1. CoAsTe (P213, No. 198): r2SCAN+rVV10 total magnetic moment per atom 0.0 μB per atom
2. Lu5YN6 (C2/m): r²SCAN compression modulus 183 GPa
3. BaReOs3Si4 (Cm, No. 8): BEEF-vdW total magnetic moment per atom 0.0 μB per atom
4. Ti3Mn3GaGe2 (P-62m, No. 189): r²SCAN energy of the lowest non-ferromagnetic order relative to the ferromagnetic state 137 meV per magnetic atom
5. Ba4PbBi5 (Pmmm, No. 47): r2SCAN+rVV10 mass per unit volume 7.77 g/cc, energy relative to competing phases 3 meV atom⁻¹, cohesive energy Ec 3.40 eV/atom, D(EF) 0.35 per eV per atom
6. MgAl2GeAs4 (I-4, No. 82): r²SCAN average volume per atom 24 Å^3/atom
7. MgZr2N3 (C2/m): r²SCAN 555 nm reflectivity contrast between light polarizations 3 points
8. Tb11CdAuGe11O42 (P-3m1): r²SCAN average volume per atom 11 Å^3/atom
9. HgZnSe2 (I-42d, No. 122): Boltzmann equation in r2SCAN wave-like tunneling fraction of the lattice thermal conductivity at 300 K from the Boltzmann transport equation with r2SCAN 11.00 %, ratio of maximum to minimum directional lattice thermal conductivity at 300 K from the Boltzmann transport equation with the r2SCAN functional 1.17, lattice thermal conductivity along the least conductive direction at 300 K (BTE, r2SCAN) 0.99 W/(m K), average phonon linewidth-to-frequency ratio at 300 K from the Boltzmann transport equation with r2SCAN 4.70 %, orientation-averaged phonon thermal conductivity at 300 K from r²SCAN Boltzmann transport calculations 1.04 W/(m K)
10. BaSrMgP2 (Cmc21), (011) surface: r2SCAN+rVV10 γ_surf 0.8 J/m^2
11. CuAu-ordered copper aluminum diselenide: r2SCAN+rVV10 theoretical direct band gap 1.20 eV [measured: CuAlSe2 (I-42d): band gap = 2.65 eV]
12. MgBeSiO4 (Pnma, No. 62), (101) surface: r²SCAN γ_surf 1.1 J/m^2